First-principles data

Hf2InC MAX phase in P63/mmc by r2SCANh -> formation enthalpy -0.85 eV per atom
CrSi in P213 by PBE+D3 -> volume 11.7 Å³ per atom; vs lab value: volume 12.33 Å³/atom (diffraction)
Be3Al2Si6O18 in P6/mcc by HSE06 -> volume 11.7 Å³ per atom; vs lab value: volume 11.63 Å³/atom (diffraction)
filled skutterudite P12PrRu4 by SCAN (remark: 4f moments left out) -> net magnetic moment μ 0.00 μB per atom
Ba4NaO12Sb3 in No. 229 by PBE+D3 -> cell length a 8.329 Å; vs lab value: a = 8.278 Å (298 K, diffraction)
potassium triborate (KB3O5) in No. 14 by BEEF-vdW -> volume 12.6 Å³ per atom
Ni2TiIn in Fm-3m by rVV10 -> net magnetic moment μ 0.00 μB per atom
titanium silicocarbide (Ti3SiC2) in No. 194 by r2SCAN0 -> net magnetic moment μ 0.07 μB per atom
tetragonal barium tungsten oxide by PBE0 -> volume 16.9 Å³ per atom
BPt2 in No. 194 by revPBE -> formation enthalpy -0.19 eV per atom
CdI2-type titanium(II) chloride in No. 164 by AM05 (remark: it relaxed far from the starting structure) -> cell length a 3.220 Å, c-axis lattice parameter 9.576 Å; vs lab value: a = 3.561, c = 5.875 Å
orthorhombic bismuth orthotantalate, based on the r2SCAN crystal structure by PBE0 -> theoretical smallest direct band-gap energy Eg,dir 5.23 eV; vs lab value: BiTaO4 (P-1): band gap 3.06 eV (powder, UV-vis diffuse reflectance)
alpha-NaFeO2-type BiKSe2 by LAK -> cell length a 4.356 Å, c-axis lattice parameter 23.001 Å; vs lab value: a = 4.264, c = 23.029 Å (298 K, diffraction)
LuMnO3 in P63cm by vdW-DF2 (remark: in its own antiferromagnetic order) -> net magnetic moment μ 0.00 μB per atom
beryllium sulphate (BeSO4) in No. 82 by BLYP -> volume 12.8 Å³ per atom; vs lab value: volume 11.59 Å³/atom (diffraction)
CsSCN in Pnma by PBEsol -> formation enthalpy -0.44 eV per atom; vs lab value: formation enthalpy -50 kcal/mol (298 K, thiocyanate)
rock-salt europium(II) selenide by r2SCAN -> G_iso 34.1 GPa, E_iso 82.2 GPa, Poisson coefficient ν in the isotropic approximation 0.205, elastic constant C11 121 GPa, elastic constant C12 9.3 GPa, elastic constant C13 9.3 GPa; vs lab value: C11 116 GPa (cubic, 77 K), C12 12 GPa (cubic, 77 K)
σ-AlTa2 by PBEsol -> cell length a 9.849 Å, c-axis lattice parameter 5.164 Å; vs lab value: a = 9.828, c = 5.232 Å (Nb2Al type)
beta-silver(I) molybdate by MS2 -> volume 14.3 Å³ per atom; vs lab value: volume 14.45 Å³/atom (298 K, diffraction)
body-centered cubic elemental rubidium by revPBE+D3 -> volume 89.8 Å³ per atom; vs lab value: volume 88.14 Å³/atom (77 K, diffraction)
C15 Mo2Zr in No. 227 by PBE0 -> formation enthalpy -0.13 eV per atom; vs lab value: formation enthalpy -17.4 kJ/mol (powder, high-temperature direct synthesis calorimetry)
rock-salt lithium iodide by HSEsol -> theoretical energy gap 5.26 eV; vs lab value: optical gap 5.94 eV (lowest exciton peak)
perovskite samarium scandium oxide by revPBE -> cell length a 5.833 Å, unit-cell parameter b 8.103 Å, c-axis lattice parameter 5.578 Å; vs lab value: a = 5.758, b = 7.975, c = 5.531 Å (diffraction, on the paper's own axes)
rock-salt rubidium iodide in No. 225 by r2SCAN+D4 -> TO phonon frequency at Γ 77.6 cm-1; vs lab value: zone-centre TO phonon 75 cm⁻¹ (infrared reflectivity oscillator fit)